[HSE] MoB (space group C2/c), Co substituting for Mo, 1 in 14: density of states within about 0.4 eV of the Fermi level = 0.334 states/eV per atom
[GGA-PBEsol] Hf3ScGe4Sb4 (space group I4mm, tetragonal): volume = 20.3 Å³ per atom
[r²SCAN] Co2B (space group I4/mcm, tetragonal): theoretical band gap = 0.00 eV [experimental value: band gap = 0 eV (a metal, no gap)]
[r²SCAN] Ti5Ta5W2 (space group C2/m, monoclinic), Nb substituting for Ta (site 1 of 3), 1 in 15: density of states within about 0.4 eV of the Fermi level = 1.271 states/eV per atom
[r²SCAN] SrGe2I6, neutral I vacancy (next to 3 Ge) in a sheet, 27-atom cell: electron affinity = 4.27 eV
[PET-OMat-S (machine-learned potential)] HfSb2 (space group I4/mcm): volume = 24.4 Å³ per atom [experimental value: HfSb2 (Pnnm): volume = 24.00 Å³/atom (diffraction)]
[BEEF-vdW] Pt4NiCu11 (space group Fmmm): density of states within about 0.4 eV of the Fermi level = 0.624 states/eV per atom
[r2SCAN+SOC] CaPd2In7 (100) (space group I4/mmm, tetragonal), 9.2 Å film (remark: doubtful: it includes the strain energy of another functional's geometry): surface energy = 0.79 J/m²